{"compound": "Al4SiGe3P4", "space_group": "Cm, monoclinic", "system": "+1% biaxial strain in the (001) plane", "method": "MVS", "calculated band gap [eV]": 1.09}
{"compound": "CoAuSn2", "space_group": "P-3m1, trigonal", "method": "PBEsol+DMFT", "largest lasting moment of a d shell in the paramagnet [μB]": 0.166, "largest instantaneous moment of a d shell [μB]": 1.363, "mass enhancement of the quasiparticles": 1.258}
{"compound": "LaPtAs", "space_group": "I41md, tetragonal", "method": "SevenNet-0 (machine-learned potential)", "volume [Å³/atom]": 23.0}
{"compound": "Mg2GeO4", "space_group": "Imma, orthorhombic", "system": "+1% uniaxial strain along [001]", "method": "PET-OMat-S (machine-learned potential)", "volume [Å³/atom]": 10.7, "observed": "unstrained Mg2GeO4 (Fd-3m): volume = 10.01 Å³/atom (diffraction)"}
{"compound": "HgAlSI", "space_group": "P3m1, trigonal", "method": "rVV10", "remark": "without LO-TO splitting", "highest zone-center phonon frequency [cm-1]": 427}
{"compound": "CaAsN", "space_group": "P21/m, monoclinic", "method": "r2SCAN meta-GGA", "bulk modulus [GPa]": 67}
{"compound": "In2Al3P2Sb3", "space_group": "R3m", "method": "PET-OMat-S (machine-learned potential)", "bulk modulus [GPa]": 51}
{"compound": "La2ZrTaGe2", "space_group": "Immm, orthorhombic", "method": "r2SCAN meta-GGA", "density [g/cm³]": 7.839, "mean distance to the nearest neighbour [Å]": 2.910, "lattice constant a [Å]": 3.953, "lattice constant b [Å]": 4.345, "lattice constant c [Å]": 17.14, "mean distance from the Ta site to its 8 nearest neighbours [Å]": 2.854}
{"compound": "Na2AgBi", "space_group": "Cmcm", "method": "DSH", "calculated band gap [eV]": 0.70}
{"compound": "Y2PtAl", "space_group": "Amm2, orthorhombic", "system": "on the lattice of La2PtAl", "method": "HSE06 hybrid DFT", "calculated band gap [eV]": 0.00}
{"compound": "Ba3GeSn2O9", "space_group": "P-3m1, trigonal", "method": "SevenNet-0 (machine-learned potential)", "shear modulus (Hill average) [GPa]": 86.25, "Young's modulus (Hill average) [GPa]": 213.4, "elastic constant C11 [GPa]": 256.6, "elastic constant C12 [GPa]": 79.62, "elastic constant C13 [GPa]": 70.17, "elastic constant C33 [GPa]": 264.2}
{"compound": "CaCo2SiP", "space_group": "I4mm, tetragonal", "method": "r2SCAN meta-GGA", "phonon-limited resistivity at 300 K [μΩ cm]": 18.4}